formula; space group; case; theory; remark; result; experimental value
Zr₃SSe₅; -; 2D sheet; DFT (PBE); -; "⟨dNN⟩ 2.652 Å; z_max − z_min of the atomic positions 3.207 Å; unit cell dimension a 3.774 Å; cell parameter along the b axis 19.60 Å; average nearest-neighbor distance at the 6-coordinate Zr site 2.680 Å"; -
CuSnO2; Pmm2; -; rev-vdW-DF2; -; "density 5.517 g/cm^3; ⟨dNN⟩ 2.023 Å; unit cell dimension a 5.417 Å; cell parameter along the b axis 5.451 Å; c lattice constant 8.735 Å; average nearest-neighbor distance at the 4-coordinate Cu site 1.949 Å"; -
Ag₂Al₃; P3̄m1, #164; -1.5% uniaxial strain along [0001]; r2SCAN+D4; -; density of states N(E) averaged over approximately EF ± 0.2 eV 0.267 states/eV per atom; -
HfTi₃O₈; Cmmm, #65; +4.5% biaxial strain in the (010) plane; PBE+U; doubtful; electron effective mass 0.96 m_e; -
CuInSnO₄; Pmc2₁, #26; -; MACE-MPA-0 (machine-learned potential); -; mean atomic volume 12.4 A^3/atom; -
cubic perovskite CsCdBr3; Pm-3m; -; r2SCAN meta-GGA; -; mean atomic volume 34.2 A^3/atom; volume = 30.28 Å³/atom (diffraction)
Ta₂HfSi₆; C222, #21; -; DFT (PBEsol); -; "density 8.866 g/cm^3; ⟨dNN⟩ 2.586 Å; unit cell dimension a 4.823 Å; cell parameter along the b axis 8.301 Å; c lattice constant 6.633 Å; average nearest-neighbor distance at the 10-coordinate Hf site 2.724 Å"; -
CaMn₃Sn₄O₁₂; Im3̄, #204; -; PBE+U; -; mean atomic volume 12.4 A^3/atom; -
Ag₂In₃; C2/m, #12; at 2 GPa; r2SCAN meta-GGA; -; mean atomic volume 21.1 A^3/atom; -
Ba3NP; Pm-3m; -; MACE-MPA-0 (machine-learned potential); -; mean atomic volume 31.2 A^3/atom; -
AuBiO2; P4mm; -; vdW-DF2; -; calculated Eg 0.00 eV; -
W₃MoGeSi₇; Imm2, #44; -; DFT (PBE); doubtful: it includes the strain energy of another functional's geometry; formation enthalpy -0.33 eV atom⁻¹; -
Co4SiGe3; R3; +2% biaxial strain in the (0001) plane; r2SCAN meta-GGA; -; "energy difference ΔE with respect to the unstrained lattice 10.35 meV per atom; average in-plane normal stress (+ tensile, − compressive) 7.076 GPa"; -
YMo4N5; P4/mmm; +1.5% uniaxial strain along [001]; DFT (PBEsol); -; ⟨ε⊥⟩ -0.570 %; -
Hf₂TiGeO₈; P2/m, #10; on the lattice of Hf2SnGeO8; DFT (PBEsol); without LO-TO splitting; highest phonon wavenumber at q = 0 (without LO–TO splitting) 749 cm⁻¹; -
MnFeBr₆; R3, #146; -; DFT-LDA; -; highest spin moment of any atom 3.761 μB; -